Calculated properties

compound; space group; system; lab value; theory; remark; result
InAl₃N₃Sb; Pm; -; -; PBEsol; -; mean distance between the antimony site and the 4 closest atoms 2.617 angstrom
L12 FePd₃; Pm3̄m; -; ordered moment 2.73 μB (Cu3Au type, for Fe, 300 K, neutron diffraction and magnetization); OFR2; -; "near-Fermi-level density of states (DOS, window half-width ≈ 0.2 eV) 0.807 states/eV per atom; average Fermi velocity 3.279 10⁵ m/s; degree of spin polarisation around EF -45.05 %; largest single-site spin moment (m_max) 3.312 μ_B"
white P; P-1; at 0.5 GPa; P (fibrous red phosphorus, P-1) at ambient pressure: band gap 1.9 eV; DD-r2SCANH; -; theoretical electronic band gap 4.1 eV
MoAg; P2₁/m; -; -; EAM (force field); doubtful; mean atomic volume 17 Å3/atom
GaAl3AsSb3; Amm2; -; -; PET-OMAD-S (machine-learned potential); -; bulk elastic modulus 52 GPa
Bi₂O₂Te; I4/mmm; -; -; LAK; -; mean atomic volume 21 Å3/atom
Ca2Mg2Au4AlGa; C222; -1.5% biaxial strain in the (010) plane; -; MVS; doubtful; near-Fermi-level density of states (DOS, window half-width ≈ 0.2 eV) 0.392 states/eV per atom
Zr₃IrGa₅; P6̄2m; -; -; r2SCAN+SOC; -; E_f -0.7 eV/atom
Na₂AgAuSe₂; P6̄m2; -; -; WC; -; mean atomic volume 23 Å3/atom
HfPd₂Cu; I4/mmm; -; -; HSE06; without LO-TO splitting; maximum zone-center phonon frequency (no LO-TO splitting) 196 1/cm
Ba₂Fe₂Rh₂BiAs₃; C2; -; -; MACE-MPA-0 (machine-learned potential); doubtful: it relaxed to a cell whose proportions differ from the given one's by over 8%; lowest q = 0 optical phonon frequency ν_opt (minus sign if imaginary) 45.57 1/cm
LiAlSn; F4̄3m; on the lattice of LiAlGe; -; AM05; -; "VRH Poisson's ratio 0.326; speed of sound (longitudinal, polycrystalline) 5.782 km s⁻¹; shear sound speed (polycrystalline) 2.936 km s⁻¹; elastic-constant Debye temperature TD 374.5 K"
RhPt2Zn; P4/mmm; -; -; optB88-vdW; -; lowest q = 0 optical phonon frequency ν_opt (minus sign if imaginary) 113.1 1/cm
Ga₂Al₃As₅; Cm; at 1 GPa; -; mBEEF; -; mean atomic volume 23 Å3/atom
MgScCu; Cmcm; -; -; mBEEF; doubtful: it includes the strain energy of another functional's geometry; E_f -0.2 eV/atom
BaAg₂Sn₃; P6/mmm; -; -; PBEsol; -; "c44 12.31 GPa; orientationally averaged unscreened plasma frequency 6.582 eV; unscreened plasma energy in the basal plane 6.672 eV; intraband plasma frequency ωp (E ∥ c) 6.398 eV; orientationally averaged ρλ figure of merit 12.29 10⁻¹⁶ Ω m²; ρλ figure of merit for basal-plane transport 11.92 10⁻¹⁶ Ω m²"
Ga₄Al₂P₃As₃; P4̄m2; +4.5% uniaxial strain along [100]; -; r2SCAN+D4; -; "strain energy 16.65 meV/atom; uniaxial stress (tension positive) 5.434 GPa"
Mg3BN3; P4/mmm; at 12 GPa; Mg3BN3 (P63/mmc) at ambient pressure: volume 12.46 Å³/atom (diffraction); PET-MAD-S 1.6 (machine-learned potential); -; mean atomic volume 10 Å3/atom
PdCuZn₂; P4/mmm; -; -; r2SCAN; -; E_f -0.3 eV/atom
Ca₄AsSeSCl; I4̄m2; -; -; DSH; -; theoretical electronic band gap 2.8 eV
D023 Pd₃In; -; -; -; PET-OMat-S (machine-learned potential); -; mean atomic volume 16 Å3/atom
MoMn2Al; Fm-3m; -1.5% biaxial strain in the (001) plane; -; LAK; doubtful; mean atomic volume 15 Å3/atom
SrSnO₃; Cmcm; +1.6% uniaxial strain along [100]; -; PBEsol; without LO-TO splitting; maximum zone-center phonon frequency (no LO-TO splitting) 652 1/cm
Zn₂SbBr; P4̄m2; -; -; PET-OMAD-S (machine-learned potential); without LO-TO splitting; maximum zone-center phonon frequency (no LO-TO splitting) 248 1/cm
Cs₂SrH₄; I4/mmm; -; -; sX-LDA; -; mean atomic volume 24 Å3/atom
WGe₂; I4/mmm; -1% biaxial strain in the (001) plane; -; r2SCAN+rVV10; -; theoretical electronic band gap 0.0 eV
B₅P₃AsSb; R3m; -; -; GFN1-xTB (tight binding); -; "c13 59.11 GPa; c33 344.9 GPa; c44 103.0 GPa; VRH Poisson's ratio 0.194; Vickers hardness (empirical model) 17.88 GPa; speed of sound (longitudinal, polycrystalline) 8.454 km s⁻¹"
Rb₂SiCl₆; Fm3̄m; -; -; PET-OMat-S (machine-learned potential); -; mean atomic volume 29 Å3/atom
HfRuRhGa; F4̄3m; -; -; HSEsol; -; theoretical electronic band gap 0.0 eV
Ti₃Mo₃IrAl; R3; -; -; TM; -; mean atomic volume 15 Å3/atom
BaTiN₂; P4/nmm; -; -; LDA; -; "c33 156.5 GPa; c44 36.30 GPa; VRH Poisson's ratio 0.317; speed of sound (longitudinal, polycrystalline) 5.776 km s⁻¹; shear sound speed (polycrystalline) 2.989 km s⁻¹; elastic-constant Debye temperature TD 401.5 K"
ScAuCu; Cmcm; on the lattice of ScNiCu; -; PBEsol; -; ρ(300 K) 12 μΩ-cm